Within PBE, GeSnO4 in Cmmm is found to have a volume of 11.2 Å³/atom.
ordered Cd0.25Zn0.75Se0.5Te0.5 in Pm, no. 6 (under biaxial strain of -1.2% in the (001) plane) was studied in r2SCAN, where its volume equals 26.5 Å³/atom.
Within PET-OMAD-S+D3(BJ) (machine-learned potential), ordered Ga0.5Al0.5P in R3m, no. 160 is found to have a volume of 19.8 Å³/atom.
TiNb3Rh6Al2 in P-3m1 was studied in PBEsol, where its volume equals 14.8 Å³/atom.
Within GFN1-xTB (tight binding), NbW3Se8 in Pmm2, no. 25 is found to have a volume of 18.5 Å³/atom.
Within Tersoff (force field), ordered Ge0.25Si0.75 in P3m1, no. 156 (under biaxial strain of +2.4% in the (0001) plane) is found to have a volume of 21.4 Å³/atom.
Within LDA, Sr2PbTiO6 in Fm-3m is found to have a volume of 13.2 Å³/atom.
Within PET-OMat-S (machine-learned potential), Mn3Co3Pt2 in P4mm (+1.2% uniaxial strain along [110]) (remark: not the ground state) is found to have a volume of 13.2 Å³/atom.
Within PBE, SnGeSi in Imm2 is found to have a volume of 26.5 Å³/atom.
Within LDA, zinc-blende mercury(II) telluride is found to have a volume of 33.6 Å³/atom. In experiments on it, the volume is 33.50 Å³/atom (diffraction).
ordered Sn0.75Ge0.25O2 in Cm, no. 8 was studied in SevenNet-0 (machine-learned potential), where its volume equals 13.4 Å³/atom.
Within Stillinger-Weber (force field), 4H-zinc monosulfide (initial symmetry P63mc, configuration 2) is found to have a volume of 19.7 Å³/atom. Experimentally, ZnS (P63mc) has a volume of 19.81 Å³/atom (4-layer polytype, diffraction).
TiNbAlC in P-3m1, no. 164 (under biaxial strain of -1.5% in the (0001) plane) was studied in PET-MAD-S 1.6 (machine-learned potential), where its volume equals 13.9 Å³/atom.
NbS2 (niobium(IV) sulfide) in P-3m1, no. 164 was studied in GFN1-xTB (tight binding), where its volume equals 15.3 Å³/atom.
AuCuBrI in P3m1, no. 156 was studied in PBE+D3(BJ), where its volume equals 25.9 Å³/atom.
Zn2As2O7 (zinc pyroarsenate) in C2/m, no. 12 was studied in PBE, where its volume equals 12.5 Å³/atom. In experiments on Zn2As2O7 (C2/c), the volume is 12.13 Å³/atom (240 K, diffraction).